Simulation summary

Co3Pd2 (P-3m1) by PBEsol => average volume per atom 12.2 Å^3/atom
PbSi$_{6}$CGe$_{6}$ (Cm), +1% biaxial strain parallel to (001) by PET-OMAD-S (machine-learned potential) => average volume per atom 20.5 Å^3/atom
RaAg$_{2}$SiS$_{4}$ (I222) by r2SCAN => average volume per atom 24.1 Å^3/atom
elpasolite Cs$_{2}$KCrF$_{6}$ by MACE-MPA-0 (machine-learned potential) => average volume per atom 19.9 Å^3/atom [experimental value: volume = 18.25 Å³/atom (diffraction)]
Mg2Pt3Si (R-3m) by r2SCAN => average volume per atom 16.0 Å^3/atom
PbGe2SSe2 (Imm2), at 2 GPa by r2SCAN => average volume per atom 23.7 Å^3/atom
In$_{5}$CN$_{4}$ (I4/m), +0.75% biaxial strain parallel to (110) by PBEsol => average volume per atom 12.8 Å^3/atom
Nb$_{6}$MoRu (I4/mmm) by r2SCAN => average volume per atom 17.0 Å^3/atom
Ge4SeTe3 (Pm), +1.6% uniaxial strain along [100] by rev-vdW-DF2 => average volume per atom 27.1 Å^3/atom
Hf2VWC4 (C2/m) by r2SCAN => average volume per atom 11.0 Å^3/atom
AlB$_{3}$N$_{3}$As (P$\bar{6}$m2) by r2SCAN+rVV10 => average volume per atom 14.6 Å^3/atom
SrSnS$_{3}$ (Pm$\bar{3}$m) by vdW-DF2 => average volume per atom 28.7 Å^3/atom
BaNiPb$_{2}$ (Cmcm), -1% uniaxial deformation along [100] by HSE03 => average volume per atom 28.1 Å^3/atom
Ba$_{2}$HfZrSb$_{4}$ (P2/m) by r2SCAN => average volume per atom 32.5 Å^3/atom
TaVZr$_{2}$Se$_{8}$ (P$\bar{1}$) by rVV10 => average volume per atom 24.2 Å^3/atom
Co$_{2}$SiGe (Cm), -0.8% uniaxial deformation along [001] by r2SCAN => average volume per atom 12.2 Å^3/atom